Simulation summary

Compound  Space group  Case  Method  Computed VBM–CBM gap [eV]  expt.
ScVO4  Cmcm  on the lattice of AlVO4  r²SCAN0  5.36  unstrained ScVO4 (I41/amd): optical gap = 3.49 eV (77 K, lowest band of the luminescence excitation spectrum)
Sr2ZrTiN4 (strontium zirconium titanium nitride)  P4mm  on the lattice of Ba2ZrTiN4  r²SCAN+SOC  1.29  -
Ca4La2AlInO2  I4/mmm  -  HISS  0.00  -
BaNb2F6 (barium niobium fluoride)  P-31m  -  PBEsol  0.20  -
rutile tin dioxide  P42/mnm  +1.5% biaxial strain in the (100) plane, other dimensions held  WC  0.73  unstrained SnO2 (rutile, P42/mnm): band gap = 3.8 eV (powder, UV-vis-NIR diffuse reflectance)
orthorhombic cesium lead bromide  -  +2.4% uniaxial strain along [100]  HSE06  3.77  -
Mg3Zn2S5  I-4m2  -  HSE06  3.93  -
WAlO4  Cmmm  +2% biaxial strain in the (001) plane  HSE06  0.00  -
HfSiC2  P63mc  on the lattice of TiSiC2  r²SCAN  1.13  -
Ir2InGa  P4/mmm  -  HSE06  0.00  -
In3BAl2Sb6  Pmm2  -  HSE06  0.43  -
intermetallic MoNi  P4/mmm  on the lattice of MoIr  HSE06  0.00  -
Sr2OS  R-3m  -  HSE06  3.48  -
NbBSe  R-3m  +1.5% uniaxial strain along [1-100], other dimensions held  rVV10  0.00  -
Hf4Al2CN  P-3m1  -  optB86b-vdW  0.00  -
B4PAsSb2  Pmm2  at 4 GPa  LDA  0.25  -
HfMo  Fd-3m  -  optB88-vdW  0.00  -
3R-gallium selenide  -  -  HSE06+D3(BJ)  1.85  band gap = 2.1 eV (Photoluminescence)
CdSc4P4S  R3m  -  PBEsol  1.31  -
LaCuOS  P4/nmm  -  PBEsol+U  1.92  band gap = 3.1 eV (ZrCuSiAs type, direct)
KBaSb (potassium barium antimonide)  P63/mmc  -  HSE06  0.61  -
WNbC2 (tungsten niobium carbide)  Amm2  -  LDA  0.00  -
LiCd2GaTe4 (lithium cadmium gallium telluride)  I-42m  at 6 GPa  DD-RSH-CAM  2.70  -
intermetallic Pt2Au3  R-3m  -  HSEsol  0.00  -